DFT results

YZr5N6 (space group C2/m, #12); r2SCAN+rVV10; energy of formation: -2.0 eV/atom
B1 barium monosulfide; r2SCAN meta-GGA; energy of formation: -2.4 eV/atom; vs experiment: formation enthalpy = -460 kJ/mol (298 K, tabulated standard enthalpy)
Nd4RuAl (space group F-43m, #216); r2SCAN+rVV10; energy of formation: -0.3 eV/atom
V2SnC MAX phase, no spin; r2SCAN meta-GGA; energy of formation: -0.4 eV/atom